DFT results

## CaTiV(PO4)3 (R3c)
r2SCAN+U results
bulk modulus K: 136 GPa

## Ti2SnO6 (Pbcn)
DFT-r2SCAN results
bulk modulus K: 220 GPa

## AuAsO4 (C2/c)
r2SCAN+U results
bulk modulus K: 28 GPa

## SmCoSi (P4/nmm)
DFT-r2SCAN results
bulk modulus K: 80 GPa

## Nb3Cu (P4/nmm)
DFT-r2SCAN results
bulk modulus K: 173 GPa

## CdTi2O5 (Cmcm)
DFT-r2SCAN results
bulk modulus K: 173 GPa

## Li2CrO4 (Pmn2_1)
DFT-r2SCAN results
bulk modulus K: 35 GPa

## MgCd4O5 (I-4)
r2SCAN+rVV10 results
bulk modulus K: 114 GPa

## HgCd2S3 (Cc)
r2SCAN+rVV10 results
bulk modulus K: 63 GPa

## Pr3Pt4 (R-3)
DFT-r2SCAN results
bulk modulus K: 106 GPa

## FeVO4-II
DFT-r2SCAN results
bulk modulus K: 100 GPa
experiment: FeVO4 (P2/c): bulk modulus = 174 GPa (high-pressure powder XRD)

## Ba3IrN3 (P6_3/m)
DFT-r2SCAN results
bulk modulus K: 57 GPa

## Zr3Bi2Sb (Cmcm)
r2SCAN+rVV10 results
bulk modulus K: 97 GPa

## Tc2N (P6_3/mmc)
r2SCAN+rVV10 results
bulk modulus K: 375 GPa

## KTbZnTe3 (Cmcm)
r2SCAN+rVV10 results
bulk modulus K: 24 GPa

## Mg7Au2Sn (I4/mmm)
DFT-r2SCAN results
bulk modulus K: 57 GPa